Calculated properties

TiO2 in P4_2/nmc, tetragonal
functional: PET-MAD-S 1.6 (machine-learned potential)
atomic volume: 10 Å³/atom
experiment: TiO2 (P42/mnm): volume 10.41 Å³/atom (diffraction)

Sn4GeSe10 in P-3m1, trigonal, +2.4% uniaxial strain along [1-100]
functional: PBE+D3(BJ)
atomic volume: 25 Å³/atom

LiInS2 in Pna21
functional: GGA-PBE
atomic volume: 23 Å³/atom
experiment: volume 22.43 Å³/atom (diffraction)

Al2NP in P3m1, trigonal
functional: GGA-PBEsol
atomic volume: 15 Å³/atom

alpha-CdSO4 in Pmn2_1, orthorhombic
functional: GGA-PBE
atomic volume: 13 Å³/atom
experiment: volume 12.12 Å³/atom (diffraction)

MgBe2N2 in P-3m1, trigonal
functional: r²SCAN
atomic volume: 8 Å³/atom
experiment: volume 7.70 Å³/atom (diffraction)

TaNbTe5 in Pm, monoclinic
functional: PET-OMat-S (machine-learned potential)
atomic volume: 36 Å³/atom

ZrWTi2C4 in R-3m, +1.5% biaxial strain in the (0001) plane
functional: r²SCAN
atomic volume: 11 Å³/atom

Mo3C2P in R32, rhombohedral, -1% biaxial strain in the (0001) plane
functional: GGA-PBE
atomic volume: 12 Å³/atom

Cd2AsI in P-6m2, hexagonal, at 2 GPa
functional: GGA-PBEsol
atomic volume: 25 Å³/atom

3R-TaS2
functional: optB88-vdW
atomic volume: 20 Å³/atom
experiment: TaS2 (Fmm2): volume 35.06 Å³/atom (diffraction)

TiTa2NbC4 in R3m, rhombohedral
functional: PET-MAD-S 1.6 (machine-learned potential)
atomic volume: 11 Å³/atom